Computed values

When a 2D sheet of SnTe₂ (two stacked monolayers, same orientation, tellurium above deeper-lying tellurium) is calculated with DFT (LDA), the computed E_gap is 0.0 eV.
We ran HSE06@PBE on rhombohedral Li₂TaNbO₆ (space group R3) and found that its computed E_gap is 5.5 eV.
We ran DFT-r2SCAN on tetragonal NiCuAl₂ (space group P4/mmm) and found that its computed E_gap is 0.0 eV.
When HfO2 (phase not stated) is measured, the band gap is 5.9 eV. We ran GW (G₀W₀@PBE) on anatase HfO₂ (space group I4₁/amd) and found that its computed E_gap is 6.3 eV.
When PtRuNi2Ge4 (space group Pm) is calculated with DFT-PBE, the computed E_gap is 0.0 eV.
When monoclinic Ga₂ScAlAs₄ (space group Pm) (1/1 superlattice) is calculated with DFT-PBE, the computed E_gap is 0.6 eV.
Experiment gives NiS (hexagonal NiAs-type, low-temperature phase, P63/mmc) a band gap of 0.15 eV (single crystal, optical reflectivity). We ran LAK on millerite (NiS) (space group R3m) and found that its computed E_gap is 0.0 eV.
We ran DFT-PBE on tetragonal SrPd₂AsSb (space group I4mm) and found that its computed E_gap is 0.0 eV.
We ran DFT-r2SCAN on a 2D sheet of PtTe and found that its computed E_gap is 0.0 eV.
When monoclinic HfZrSn₂O₈ (space group P2₁) (2/2 superlattice) is calculated with mBJ, the computed E_gap is 4.2 eV.
When a 2D sheet of ZrS₂ (two stacked monolayers, same orientation, sulfur above deeper-lying sulfur) is calculated with DFT-HSE06, the computed E_gap is 1.8 eV.
When cubic SiGeO₄ (space group F-43m) (1/1 superlattice) is calculated with DFT-HSE06, the computed E_gap is 6.0 eV.
When a sheet of GaS (two layers, parallel, S over S) is calculated with optB88-vdW, the computed E_gap is 2.0 eV.
We ran DFT-r2SCAN on trigonal HgPbMg₂Se₄ (space group P3m1) (1/1 superlattice) and found that its computed E_gap is 1.1 eV.
We ran DFT-HSE06 on a 2D sheet of Y₂Te₂Se and found that its computed E_gap is 1.4 eV.
When a sheet of PbSb2Te4 is calculated with GLLB-SC, the computed E_gap is 1.5 eV.
We ran HSE06@PBE on a sheet of PtS2 (two layers, turned 180°, S over a deeper S) and found that its computed E_gap is 1.8 eV.
We ran DFT-r2SCAN on BaAgBi (space group P63/mmc) and found that its computed E_gap is 0.0 eV.
We ran DFT-HSE06 on a 2D sheet of CdCl₂ and found that its computed E_gap is 5.1 eV.
We ran HSEsol on a 2D sheet of InScSTe₂ (bilayer, one layer rotated by 180°, S directly above In) and found that its computed E_gap is 0.2 eV.
We ran HSE06@PBE on monoclinic Cs₂AgAuO₂ (space group C2/m) (1/1 superlattice) and found that its computed E_gap is 2.4 eV.
When monoclinic AlInGa₂N₂As₂ (space group Pc) (2/2 superlattice) is calculated with DFT-PBE, the computed E_gap is 0.0 eV.
We ran HSE06@PBE on tetragonal SiC₃ (space group P-4m2) and found that its computed E_gap is 2.3 eV.
Measurements on AgCl (Fm-3m) find a band gap of 3.3 eV (approximate). When rock salt AgCl (space group Fm-3m) is calculated with HSE06@PBE, the computed E_gap is 2.3 eV.